Computed values

AgCd2GaS4 (Pmn21) was studied in TASK, where its calculated energy band gap equals 2.52 eV. Experimentally, AgCd2GaS4 (Pmn21) has a band gap of 2.28 eV (single crystal, 297 K, optical absorption edge).

Co7Ag (P-6m2) (+2.4% strain applied along the [11-20] axis) was studied in DFT-r2SCAN, where its total magnetic moment per atom equals 1.55 μB per atom.

NiGeF4 (C2/c) (at 3 GPa) was studied in DFT-PBEsol (remark: doubtful), where its reciprocal of the direction-averaged inverse hole effective mass equals 3.892 m₀.

Within DFT-PBEsol, Cd2MgSbBi (Cmc2_1) is found to have a wavenumber of the lowest-lying optical phonon at the Brillouin zone centre (negative if imaginary) of 19.20 cm^-1.

La2PAs (P4/mmm) was studied in DFT-r2SCAN, where its formation energy per atom equals -1.84 eV per atom.

Within DFT-PBEsol, Mg4MnCd3S4Te4 (Cm) (+4.5% strain applied along the [010] axis) is found to have a maximum atom-resolved spin moment of 4.223 Bohr magnetons, a strain energy per atom of 6.577 meV atom⁻¹ and a longitudinal stress in uniaxial tension (+) or compression (−) of 1.672 GPa.

In2Al2NAs3 (P3m1) was studied in MACE-MPA-0 (machine-learned potential), where its volume per atom equals 22.9 Å³/atom.

Within rSCAN, Ba2GeS3 (C2/c) (remark: doubtful) is found to have a reciprocal of the direction-averaged inverse hole effective mass of 1.753 m₀.

VCr2CoRh4 (I4/mmm) (P = 6 GPa) was studied in DFT-PBEsol (remark: doubtful), where its lattice constant a equals 5.239 Å, its cell length c equals 7.148 Å, its theoretical density equals 10.59 g cm⁻³, its nearest-neighbor distance averaged over all atoms equals 2.574 Å, its shortest Rh nearest-neighbour distance equals 2.574 Å and its maximum distance from Rh to its first-shell neighbors equals 2.620 Å.

Li2HgSiS3Se (Cc) was studied in PET-OMat-S (machine-learned potential), where its formation energy per atom equals -0.82 eV per atom.

Sc6SnGeTe4 (C2/m) was studied in SevenNet-l3i5 (machine-learned potential), where its volume per atom equals 25.8 Å³/atom.

Within DFT-HSE06, Sr3Sc4O9 (R3) is found to have a calculated minimum direct band gap of 5.200 eV.

Within vdW-DF-cx, YRu4Si6 (I-42m) (remark: doubtful: it includes the strain energy of another functional's geometry) is found to have a formation energy per atom of -0.56 eV per atom.

CuCPS (Cm) was studied in sX-LDA, where its calculated energy band gap equals 0.28 eV.

Within OFR2, MgMnRu4Ga2 (P4/mmm) (P4/mmm order with 100% unlike pairs) is found to have an average DOS within approximately ±0.4 eV of the Fermi level of 0.817 states/eV per atom, a spin polarisation near the Fermi level of 8.77 % and a maximum atom-resolved spin moment of 2.523 Bohr magnetons.

Ru2CuAl6 (C2/m) (C2/m configuration) was studied in DFT-PBEsol, where its formation energy per atom equals -0.25 eV per atom.

C4H10N2S4 (P2_1/c) was studied in r2SCAN+D3(BJ), where its lattice constant a equals 4.071 Å, its b lattice parameter equals 9.308 Å, its cell length c equals 12.92 Å, its theoretical density equals 1.457 g cm⁻³, its nearest-neighbor distance averaged over all atoms equals 1.218 Å and its β angle of the conventional unit cell equals 93.85 °.

Within DFT-PBEsol, IrGe (C2/m) is found to have a volume per atom of 15.9 Å³/atom. When IrGe (Pnma) is measured, the volume is 15.37 Å³/atom (diffraction).

Zr6B3N2 (C2/m) (lattice parameters set to Zr6C3N2 values) was studied in DFT-PBEsol, where its average DOS within approximately ±0.4 eV of the Fermi level equals 0.438 states/eV per atom.

Within DFT (LDA), HfGa2F8 (C2/m) is found to have a calculated energy band gap of 3.80 eV.

Within DFT-HSE06, Li2TeF6 (P312) is found to have a volume per atom of 12.2 Å³/atom.

Within DFT (LDA), lead orthogermanate (I4/mmm) is found to have an optical absorption threshold at 10 per micron of 2.844 eV, a R at 589 nm of 25.99 %, a refractive index n (λ = 589 nm) of 3.080, an extinction coefficient at 589 nm of 0.003, a refractive index n (λ = 193 nm) of 2.246 and an extinction coefficient at 193 nm of 2.173.

Within DFT-HSE06, Ca2ScNbO6 (Fm-3m) is found to have a formation energy per atom of -3.17 eV per atom.

Ni2PdIn2 (P3m1) was studied in DFT-PBEsol (remark: without LO-TO splitting), where its highest optical phonon frequency at Γ equals 263 cm^-1.